Simulation summary

VRa3O5 in I4/mcm by r2SCAN+U shifted to the HSE06 gap -> refractive index extrapolated to infinite wavelength 1.94, electronic contribution to the dielectric constant 3.77, n at 589 nm 1.98, Δn(λ → ∞) 0.008, birefringence (λ = 589 nm) 0.004, direct absorption onset at α = 1 μm⁻¹ 3.56 eV
C5H12Br3Cu2N in P-1 by r2SCAN+rVV10 -> atomic volume 11.2 Å3/atom; vs experiment: volume 11.74 Å³/atom (173 K, diffraction)
Fe5CrSc2B2 in P4212 by r2SCAN meta-GGA -> Fe–B nearest-neighbor distance 2.11 Å, Cr–Fe nearest-neighbor distance 2.44 Å, Sc–B nearest-neighbor distance 2.65 Å
Au4Cu2Sr in I4/mmm by HSE06 hybrid DFT -> theoretical bandgap energy 0.00 eV
U2Ni3CuSi4 in P-4m2 by r2SCAN meta-GGA -> U 6d partial density of states at the Fermi level per eV per U atom 0.48, U 5f partial density of states at the Fermi level per eV per U atom 1.33, Ni 3d partial density of states at the Fermi level per eV per Ni atom 0.38, Cu 3d partial density of states at the Fermi level per eV per Cu atom 0.12, Si 3p partial density of states at the Fermi level per eV per Si atom 0.19
Cs2Al(NO3)5 in P3121 by HSE06 hybrid DFT -> theoretical minimum direct band gap 5.09 eV, theoretical band gap in the presence of spin-orbit coupling 5.06 eV
Ba2ZnP2O8 in C2/m by r2SCAN meta-GGA -> zz component of the Ba electric-field-gradient tensor in its principal axis system -5.40 ×10²¹ V/m², quadrupole asymmetry parameter for barium 0.81, absolute value of the nuclear quadrupole coupling constant of barium 30.8 MHz, highest Ba NQR frequency 17.0 MHz, zz component of the Zn electric-field-gradient tensor in its principal axis system 19.4 ×10²¹ V/m², quadrupole asymmetry parameter for zinc 0.02
Bi3CeK3Se8 in R-3m by r2SCAN+rVV10 -> Ce–Se nearest-neighbor distance 2.87 Å, Bi–Se nearest-neighbor distance 2.94 Å, K–Se nearest-neighbor distance 3.28 Å
Fe9NbTa2 in R-3m by r2SCAN meta-GGA -> minimum Fe–Fe interatomic distance 2.38 Å, Ta–Fe nearest-neighbor distance 2.75 Å, Nb–Fe nearest-neighbor distance 2.77 Å
RbLiZnO2 in I-4m2 by HSE06 hybrid DFT -> theoretical bandgap energy 3.93 eV
ZrBaSiO5 in C2/c by r2SCAN meta-GGA -> electron effective mass at 2° from the c axis 0.91 mₑ, m_e* (2° from a*) 1.8 mₑ, electron effective mass along b 2.3 mₑ
Ag2Cr2O7 in P-1 by r2SCAN meta-GGA -> E_above_hull 0.0 meV per atom, cohesive energy per atom 4.35 eV atom⁻¹, crystallographic density D_x 4.75 g/cm^3; vs experiment: density 4.77 g/cm³ (triclinic)